First-principles data

We ran DFT-r2SCAN on ZnAl2SiN4 in I-42m and found that its volume per atom is 10.3 A^3/atom.

When monoclinic Sn2TiPb4TeO13 in P21, monoclinic is calculated with r2SCANh, the volume per atom is 13.8 A^3/atom.

When tetragonal Ba2N in I4/mcm, tetragonal is calculated with r2SCAN+rVV10, the volume per atom is 34.1 A^3/atom. In the lab, Ba2N (R-3m) shows a volume of 35.03 Å³/atom (293 K, diffraction).

We ran DFT-r2SCAN on SnO2 in Pnma and found that its volume per atom is 13.2 A^3/atom. When SnO2 (P42/mnm) is measured, the volume is 11.91 Å³/atom (diffraction).

We ran DFT-r2SCAN on rhombohedral WHf2C3 in R-3m, rhombohedral and found that its volume per atom is 11.6 A^3/atom.

We ran r2SCAN+rVV10 on orthorhombic CaSbS2F in Pca21, orthorhombic and found that its volume per atom is 20.9 A^3/atom.

When NbB2 in I41/amd is calculated with DFT-r2SCAN, the volume per atom is 9.2 A^3/atom.

When Mg3Be12Al2N12 in P-31m is calculated with DFT-HSE06, the volume per atom is 7.4 A^3/atom.

When orthorhombic Be2Ti5B8 in Cmmm, orthorhombic is calculated with DFT-r2SCAN, the volume per atom is 9.0 A^3/atom.

We ran DFT-r2SCAN on monoclinic Ra2SiO4 in C2/m, monoclinic and found that its volume per atom is 17.5 A^3/atom.

We ran r2SCAN+rVV10 on tetragonal Bi2Au2Ba in I4/mmm, tetragonal and found that its volume per atom is 28.5 A^3/atom.

When tetragonal Al2MgSe4 in I-42m, tetragonal is calculated with r2SCAN+rVV10, the volume per atom is 24.9 A^3/atom.

When trigonal CdCaS2 in P3m1, trigonal is calculated with DFT-r2SCAN, the volume per atom is 24.7 A^3/atom.

We ran DFT-r2SCAN on hexagonal TaC in P63/mmc, hexagonal and found that its volume per atom is 11.3 A^3/atom. In experiments on TaC (Fm-3m), the volume is 11.04 Å³/atom (diffraction).

We ran r2SCAN+D4 on trigonal Cu2Li4Te3 in P-3m1, trigonal and found that its volume per atom is 20.6 A^3/atom.

When monoclinic TaSc4N5 in C2/m, monoclinic is calculated with DFT-r2SCAN, the volume per atom is 11.1 A^3/atom.